First-principles data

GaAl4BN6 (P3), neutral Ga vacancy, 72-atom cell by HSE06 → calculated largest eigenvalue gap in the neighborhood of the Fermi level 2.667 eV, calculated energy separation between the highest filled and lowest empty states 1.330 eV, net spin magnetization integrated over the cell 3 μ_B, largest local magnetic moment (spin contribution) 0.521 μ_B
In4GaAl3P8 (Cm), neutral In vacancy (site 3 of 3), 32-atom cell by r2SCAN → calculated largest eigenvalue gap in the neighborhood of the Fermi level 0.447 eV, calculated energy separation between the highest filled and lowest empty states 0.000 eV
NiBF5 (C2/c), O substituting for F (site 1 of 3), 1 in 20 by HSE06 (remark: not the ground state) → calculated largest eigenvalue gap in the neighborhood of the Fermi level 3.360 eV, calculated energy separation between the highest filled and lowest empty states 3.360 eV, net spin magnetization integrated over the cell 9 μ_B, largest local magnetic moment (spin contribution) 1.825 μ_B
monoclinic Ga₄Al₂N₅P (Cm), neutral Ga vacancy (site 3 of 4), supercell size: 36 atoms by r2SCAN (remark: doubtful) → calculated largest eigenvalue gap in the neighborhood of the Fermi level 0.809 eV
tetragonal Rb₃IrO₄ (I4/mmm), Ir-site Rh, on 1 of 4 sublattice sites by HSE06 (remark: doubtful) → calculated largest eigenvalue gap in the neighborhood of the Fermi level 1.103 eV
ZnN2O6 (Pa-3) by HSE06@PBE → calculated largest eigenvalue gap in the neighborhood of the Fermi level 5.559 eV, calculated energy separation between the highest filled and lowest empty states 5.559 eV
tetragonal WO₃ (P4̄2₁m), W-site Ir, on 1 of 8 sublattice sites by r2SCAN → calculated largest eigenvalue gap in the neighborhood of the Fermi level 0.524 eV, calculated energy separation between the highest filled and lowest empty states 0.262 eV; vs experiment: undoped WO3 (P21/c): band gap 2.7 eV (indirect)
tetragonal Rb₂TeO₄ (I4/mmm), neutral O vacancy (next to 1 Te), supercell size: 35 atoms by HISS → calculated largest eigenvalue gap in the neighborhood of the Fermi level 3.801 eV, calculated energy separation between the highest filled and lowest empty states 3.801 eV
rhombohedral MgCd₆Se₆Te (R3m), neutral Cd vacancy (site 4 of 6), supercell size: 42 atoms by HSE06 (remark: doubtful: the run may have ended in a false, metastable or unconverged electronic or spin state) → calculated largest eigenvalue gap in the neighborhood of the Fermi level 1.211 eV, calculated energy separation between the highest filled and lowest empty states 0.000 eV
trigonal CsScHgF₆ (P312), F-site O, O doping level: 5.56% by HSE06 → calculated largest eigenvalue gap in the neighborhood of the Fermi level 3.196 eV, calculated energy separation between the highest filled and lowest empty states 3.196 eV, net spin magnetization integrated over the cell 1 μ_B, largest local magnetic moment (spin contribution) 0.891 μ_B
AuAlClBr3, sheet by GLLB-SC → calculated largest eigenvalue gap in the neighborhood of the Fermi level 5.240 eV, calculated energy separation between the highest filled and lowest empty states 5.240 eV
orthorhombic SrCa₂ZnO₄ (Cmcm), Zn-site Hg, on 1 of 4 sublattice sites by HSE06 → calculated largest eigenvalue gap in the neighborhood of the Fermi level 3.631 eV, calculated energy separation between the highest filled and lowest empty states 3.631 eV
hexagonal Gd₂O₃, O-site Cl (4-fold site), on 1 of 18 sublattice sites by HSE06 → calculated largest eigenvalue gap in the neighborhood of the Fermi level 4.881 eV, calculated energy separation between the highest filled and lowest empty states 0.000 eV, net spin magnetization integrated over the cell 85 μ_B, largest local magnetic moment (spin contribution) 6.916 μ_B; vs experiment: undoped Gd2O3 (Ia-3): band gap 5.4 eV (at an unstated temperature)
triclinic Li₄MoO₅ (P1̄) by HISS → calculated largest eigenvalue gap in the neighborhood of the Fermi level 5.018 eV, calculated energy separation between the highest filled and lowest empty states 5.018 eV
monoclinic CaB₂S₄ (Cc) by PBEsol → calculated largest eigenvalue gap in the neighborhood of the Fermi level 2.385 eV, calculated energy separation between the highest filled and lowest empty states 2.385 eV
monoclinic Ga₂Al₂AsSb₃ (Cm), Sb-site Bi (site 4 of 6), on 1 of 18 sublattice sites by HSE06 → calculated largest eigenvalue gap in the neighborhood of the Fermi level 0.262 eV, calculated energy separation between the highest filled and lowest empty states 0.262 eV
monoclinic Sc₂Ga₃AlN₆ (P2/m), neutral Sc vacancy, supercell size: 24 atoms by r2SCAN → calculated largest eigenvalue gap in the neighborhood of the Fermi level 1.024 eV, calculated energy separation between the highest filled and lowest empty states 0.000 eV
rhombohedral HfV₂MoO₆ (R3) by LC-ωPBE (remark: doubtful) → calculated largest eigenvalue gap in the neighborhood of the Fermi level 6.675 eV, calculated energy separation between the highest filled and lowest empty states 6.675 eV, largest local magnetic moment (spin contribution) 2.449 μ_B
tetragonal Sn₂TiO₄ (P4₂/mbc), Sn-site Ta, on 1 of 8 sublattice sites by MS-B86bl (remark: doubtful: a missing or small moment may come from starting with too little spin, or none) → calculated largest eigenvalue gap in the neighborhood of the Fermi level 0.560 eV, calculated energy separation between the highest filled and lowest empty states 0.000 eV; vs experiment: Sn2TiO4 (P42/mbc): optical gap 1.5 eV (roughly, the onset of the photovoltage, at an unstated temperature, by surface photovoltage spectroscopy, on a powder)
triclinic Pb₃S₂Te (P1̄), neutral Te vacancy, supercell size: 24 atoms by r2SCAN → calculated largest eigenvalue gap in the neighborhood of the Fermi level 0.636 eV, calculated energy separation between the highest filled and lowest empty states 0.636 eV
M-YTaO4 (C2/c), Ca substituting for Ta, 1 in 4 by HSE06 → calculated largest eigenvalue gap in the neighborhood of the Fermi level 3.123 eV, calculated energy separation between the highest filled and lowest empty states 0.323 eV, net spin magnetization integrated over the cell 3 μ_B, largest local magnetic moment (spin contribution) 0.718 μ_B; vs experiment: undoped YTaO4 (C2/c): band gap 5.0 eV (transmittance)
trigonal HfZrTiS₆ (P3m1), S-site Se (site 6 of 6), on 1 of 24 sublattice sites by HSE06+D3(BJ) → calculated largest eigenvalue gap in the neighborhood of the Fermi level 1.238 eV, calculated energy separation between the highest filled and lowest empty states 1.238 eV
Mg3Zn4O7 (C2), neutral O vacancy (site 2 of 4), 28-atom cell by DSH → calculated largest eigenvalue gap in the neighborhood of the Fermi level 4.204 eV, calculated energy separation between the highest filled and lowest empty states 4.204 eV
SiAsS, atomically thin sheet by SG4 → calculated largest eigenvalue gap in the neighborhood of the Fermi level 2.034 eV, calculated energy separation between the highest filled and lowest empty states 2.034 eV